## B2 CoGa in Pm-3m, +3.6% uniaxial strain along [001]
r2SCAN meta-GGA results
volume: 11.6 Å³/atom
measured: unstrained CoGa (Pm-3m): volume 11.92 Å³/atom (diffraction)

## PtSi4 in Ccce, #68, pressurized to 5 GPa
DFT-LDA results
volume: 14.5 Å³/atom